[r²SCAN] TiGeO4 (P-421m), -2.25% biaxial strain in the (001) plane, other dimensions held: energy relative to the unstrained cell = 18.34 meV/atom, mean in-plane stress, positive in tension = -13.24 GPa
[r²SCAN] NbTiC (R3m): density of states within about 0.2 eV of the Fermi level = 0.701 states/eV per atom, mean Fermi velocity = 3.472 10⁵ m/s
[GGA-PBEsol] tetragonal TiPbO₃ (P4mm), at 5 GPa: lattice constant a = 3.872 Å, lattice constant c = 3.979 Å, density = 8.437 g/cm³, mean distance to the nearest neighbour = 2.014 Å, shortest distance from Pb to its first shell of neighbours = 2.550 Å, longest distance from Pb to its first shell of neighbours = 2.752 Å; vs expt.: TiPbO3 (P4mm) at ambient pressure: density 7.9 g/cm³ (single crystal); TiPbO3 (tetragonal perovskite, P4mm) at ambient pressure: a = 3.899, c = 4.153 Å
[HSE06@PBE] NbYBa₂O₆ (Fm-3m), +1.8% shear strain between [110] and [001]: calculated smallest direct gap = 4.844 eV; vs expt.: unstrained NbYBa2O6 (Fm-3m): band gap 3.8 eV (powder, diffuse reflectance)
[optB88-vdW] HgRh₂Li₄Si (R3m): formation energy = -0.5 eV per atom
[PET-OMAD-S (machine-learned potential)] Ti2TaRu3 (P4/mmm): shear modulus (Hill average) = 89.51 GPa, Young's modulus (Hill average) = 236.3 GPa, elastic constant C11 = 338.8 GPa, elastic constant C12 = 131.9 GPa, elastic constant C13 = 173.3 GPa, elastic constant C33 = 342.3 GPa
[r²SCAN] CrLaTeO₆ (P-31m): magnetic moment = 0.3 μB per atom
[PET-MAD-S 1.6 (machine-learned potential)] ordered In₀.₄Ga₀.₂Al₀.₄N (R3m): lowest optical phonon at the zone centre (negative if imaginary) = 61.90 cm⁻¹
[GGA-PBE] MnO2 (P42nm), +1% uniaxial strain along [110], other dimensions held (remark: doubtful): hole mass (harmonic mean over directions) = 2.143 m_e
[PET-OMat-S (machine-learned potential)] MoWNi (P3m1): volume = 15 Å³ per atom
[BLYP] Ti₃Zr₂HfN₆ (C2/m), -0.5% biaxial strain in the (001) plane: density of states within about 0.4 eV of the Fermi level = 0.436 states/eV per atom
[GGA-PBE] TaC (P3m1): density = 11.36 g/cm³, mean distance to the nearest neighbour = 2.086 Å, lattice constant a = 3.426 Å, lattice constant c = 27.73 Å, mean distance from the Ta site to its 4 nearest neighbours = 2.092 Å; vs expt.: TaC (NaCl type, Fm-3m): density 14.5 g/cm³ (X-ray density)
[LDA] CuSnO2 (P4mm): lowest optical phonon at the zone centre (negative if imaginary) = 152.3 cm⁻¹
[CHGNet 0.3.0 (machine-learned potential)] NiCoNa₂O₄ (P-3m1) (remark: without LO-TO splitting): highest zone-center phonon = 510 cm⁻¹
[AM05] fluorite-type NiSi₂: lowest optical phonon at the zone centre (negative if imaginary) = 316.4 cm⁻¹
[GGA-PBE] Ga₅InN₆ (Cm) (remark: doubtful: it includes the strain energy of another functional's geometry): formation energy = -0.3 eV per atom
[revTPSS] PdFe₃Li₃O₈ (R-3m), -1.6% biaxial strain in the (0001) plane: magnetic moment = 1.0 μB per atom
[GGA-PBE] ZnCd₅S₆ (P3m1), +0.5% biaxial strain in the (0001) plane: volume = 26 Å³ per atom
[GGA-PBE] SnBaO₂ (R3m): density = 5.472 g/cm³, lattice constant a = 4.217 Å, lattice constant c = 17.02 Å, mean distance from the Sn site to its 4 nearest neighbours = 2.337 Å
[LAK] TiFeLaSrO₆ (F-43m), +1.5% uniaxial strain along [111], other dimensions held: magnetic moment = 0.2 μB per atom
[GGA-PBE] Pt5HgP (P4/mmm), +3.6% biaxial strain in the (001) plane, other dimensions held: density of states within about 0.2 eV of the Fermi level = 0.592 states/eV per atom, energy relative to the unstrained cell = 54.58 meV/atom, mean in-plane stress, positive in tension = 13.26 GPa
[GGA-PBE] ZrRuP (Pnma), +1% uniaxial strain along [001]: calculated band gap = 0.0 eV; vs expt.: unstrained ZrRuP (C37, Pnma): band gap 0 eV (a metal, no gap)
[r²SCAN] Ca2TiSnO6 (P4mm): electron effective mass = 0.72 electron masses
[GGA-PBE] HfGeO₄ (P-42₁m): hole mass (harmonic mean over directions) = 1.952 m_e, shear modulus (Hill average) = 110.0 GPa, Young's modulus (Hill average) = 279.4 GPa, elastic constant C11 = 264.6 GPa, elastic constant C12 = 158.6 GPa